{"formula": "hcp Cu", "case": "biaxially strained by +2% in the (0001) plane", "xc": "EAM (force field)", "cell volume per atom [Å³ per atom]": 12.1, "experiment": "unstrained Cu (Fm-3m): volume 11.81 Å³/atom (diffraction)"}
{"formula": "ordered ZnSe₀.₂₅Te₀.₃₇₅S₀.₃₇₅", "sg": "Pm", "xc": "PBE", "cell volume per atom [Å³ per atom]": 24.4}